Computed values

Formula & Space group & System & expt. & Theory & Remark & Result \\
\hline
AuBSe2 & I-42d & - & - & M08-HX & - & theoretical lowest direct bandgap 4.491 eV \\
In2SeS & #187 & +1% biaxial strain in the (0001) plane & - & rev-vdW-DF2 & - & total energy per atom referenced to zero strain 1.370 meV/atom; mean biaxial stress (tension positive) 0.773 GPa \\
BaMg5Au2 & Immm & - & - & DFT (PBEsol) & - & mean atomic volume 24.2 Å^3/atom \\
Al5B2P2As5 & R3m & - & - & vdW-DF-C09 & doubtful: it includes the strain energy of another functional's geometry & formation energy from the elements -0.22 eV atom⁻¹ \\
MnP-type IrSi & Pnma & +1% biaxial strain in the (001) plane & - & DFT (PBEsol) & - & density of states within about 0.2 eV of the Fermi energy 0.451 states/eV per atom; total energy per atom referenced to zero strain 3.098 meV/atom; mean biaxial stress (tension positive) 3.600 GPa \\
In2Ge2S7 & Fd-3m & - & - & r2SCAN meta-GGA & - & formation energy from the elements -0.22 eV atom⁻¹ \\
WO3 (tungsten trioxide) & #60 & -1% biaxial strain in the (001) plane & - & r2SCAN+rVV10+SOC & - & mean biaxial stress (tension positive) -1.067 GPa \\
ZrTiVS6 & Cm & - & - & r2SCAN meta-GGA & - & magnetization M 0.11 μB per atom \\
CaZn2As2 & P4/nmm & - & - & DFT (PBEsol) & - & formation energy from the elements -0.42 eV atom⁻¹ \\
VMo2Se2Te4 & #156 & on the lattice of HfMo2Se2Te4 & - & SCAN+rVV10 & - & magnetization M 0.13 μB per atom \\
Ca4O3 (calcium oxide) & #166 & at 4 GPa & - & r2SCAN meta-GGA & - & cell parameter a 3.406 Å; length of lattice vector c 33.85 Å; ρ 3.050 g/cm3; average nearest-neighbor distance ⟨dNN⟩ 2.392 Å; mean distance between the Ca site and its first-shell neighbors 2.394 Å \\
Mn2O3 (manganese(III) oxide) & #148 & -2% biaxial strain in the (0001) plane & unstrained Mn2O3 (R-3): a = 10.304, c = 25.769 Å (diffraction); unstrained Mn2O3 (phase not stated): density 4810 kg/m³ & r2SCAN meta-GGA & - & cell parameter a 10.16 Å; length of lattice vector c 26.01 Å; ρ 5.413 g/cm3; average nearest-neighbor distance ⟨dNN⟩ 1.935 Å; shortest Mn nearest-neighbour distance 1.885 Å; longest center-to-vertex distance in the Mn coordination polyhedron 2.647 Å \\